Calculated properties

[PBE] Fe2CoMn (R3m), -1% equibiaxial strain in (0001) (remark: doubtful): magnetic moment = 0.89 μB per atom
[PBEsol] ScIn3O6 (R3), +1.6% equibiaxial strain in (0001) (remark: doubtful): hole effective mass (harmonic mean over directions) = 2.130 m_0
[rigid-ion Morse (force field)] GeSiO4 (Cmmm), +1.2% uniaxial strain along [001]: min. optical phonon freq. at Γ (imag. as negative) = 150.4 cm^-1
[PBE] LiScMn2O4 (P4/mmm), at the lattice parameters of LiScFe2O4: magnetic moment = 0.77 μB per atom
[PBE] ordered Ba0.5Sr0.5TiSe3 (P4/mmm), under 2 GPa pressure: volumetric strain = -3.035 %
[LDA] ZrGe3O8 (Cmmm): VRH shear modulus G = 120.7 GPa, VRH-averaged elastic modulus E = 309.8 GPa, Poisson's ratio (Voigt–Reuss–Hill average) = 0.283, speed of sound (longitudinal, polycrystalline) = 8.124 km/s, transverse elastic wave velocity in the polycrystal = 4.467 km/s
[PBEsol] zinc-blende ZnSe (F-43m) (remark: doubtful): average ε∞ = 7.478; vs experiment: electronic permittivity = 5.9
[MACE-MPA-0+D3(BJ) (machine-learned potential)] LuSi2TaO8 (I-4): min. optical phonon freq. at Γ (imag. as negative) = 137.3 cm^-1
[PBE] In3Ga2AlN6 (Cm), uniaxially strained by +1% along [001]: electron effective mass = 0.08 m_0
[PET-OMat-S (machine-learned potential)] anatase TiO2 (I41/amd), +2% biaxial strain in the (001) plane: energy relative to the unstrained structure = 8.143 meV atom⁻¹, average in-plane stress (tensile positive) = 5.390 GPa
[SCAN] RhCo11 (Pmm2): near-Fermi-level density of states (DOS, window half-width ≈ 0.4 eV) = 0.827 states/eV per atom, spin polarization P close to the Fermi level = -63.25 %, max. atomic spin moment ms = 1.850 μB
[PBE+D3(BJ)] ScAsSe2Te (R3m), on the lattice of ScSbSe2Te: computed Eg^dir = 0.323 eV
[r2SCAN] ThPt3 (Pm-3m): mean atomic volume = 18.7 Å3/atom
[PET-MAD-S 1.6 (machine-learned potential)] Ga4Al2P5As (Cm), +2% biaxial strain in the (001) plane, other dimensions held: energy relative to the unstrained structure = 9.012 meV atom⁻¹, average in-plane stress (tensile positive) = 3.360 GPa
[PBEsol] AuSn2 (Fm-3m), at the lattice parameters of IrSn2: average nearest-neighbor distance = 2.748 Å, average of the 8 shortest interatomic distances from the Au site = 2.748 Å
[PBE] ordered W0.5Mo0.5S2, isolated sheet, +2.25% in-plane biaxial strain: energy relative to the unstrained structure = 14.57 meV atom⁻¹, average in-plane stress (tensile positive) = 3.490 N/m